Calculations on MgCd2Zn2S5 [R3m] (at 2 GPa) with WC yield an electron effective mass of 0.17 m_e. With GGA-PBEsol, we obtain for Ba3O2Se [I4/mmm] (remark: without LO-TO splitting) a top zone-centre optical mode of 292 cm-1. With r²SCAN, we obtain for Ta4WN5 [P-6m2] a cell length a of 2.932 Å, a lattice parameter c of 14.38 Å, a mass density of 15.17 g/cc, a nearest-neighbor distance averaged over all atoms of 2.215 Å, a shortest N–X distance (X in the first shell) of 2.197 Å and a maximum first-shell N–neighbour separation r_max of 2.231 Å. With rev-vdW-DF2, we obtain for ordered Sn0.5Ge0.5Se0.5Te0.5 [Pmn21] (-1.5% (010) biaxial strain) a volume per atom of 27.2 Å³ per atom. With GGA-PBE, we obtain for B3NP2 [P3m1] (+1.5% uniaxial strain along [11-20], other dimensions held) a directional harmonic mean hole mass ⟨1/mh*⟩⁻¹ of 0.354 m_e, a total energy per atom referenced to zero strain of 2.356 meV per atom and a uniaxial stress σ (positive in tension) of 5.174 GPa. In the lab, PdMn (Pm-3m) shows a volume of 15.63 Å³/atom (diffraction). With MS2, we obtain for B2 PdMn (remark: not the ground state) a volume per atom of 14.8 Å³ per atom. Calculations on SnSi2O6 [C2] (at 6 GPa) with HSE06@PBE yield a calculated E_gap of 5.33 eV. With MACE-MPA-0 (machine-learned potential), we obtain for L12 Ni3Fe (uniaxial ε_[001] = +1%, ε⊥ = 0) a total energy per atom referenced to zero strain of 1.036 meV per atom and a uniaxial stress σ (positive in tension) of 2.939 GPa. With PBE+D3(BJ), we obtain for Ga4TeSe2S [R3m] (-2.4% biaxial strain in the (0001) plane) a directional harmonic mean hole mass ⟨1/mh*⟩⁻¹ of 0.252 m_e, a total energy per atom referenced to zero strain of 10.35 meV per atom and a ⟨σ∥⟩ (tension positive) of -2.779 GPa. With GGA-PBE, we obtain for ordered CuGa0.5In0.5O2 [P-3m1] a calculated Eg (direct) of 0.868 eV. Calculations on ordered Ga0.5Al0.5Sb [P3m1] (uniaxial ε_[1-100] = +1.5%, ε⊥ = 0) with DFT-LDA yield a total energy per atom referenced to zero strain of 1.898 meV per atom and a uniaxial stress σ (positive in tension) of 1.473 GPa. Calculations on BaSrLaRuO6 [R3] (under biaxial strain of -4.5% in the (0001) plane, other dimensions fixed) with AM05 yield a net spin moment of 0.30 μ_B/atom.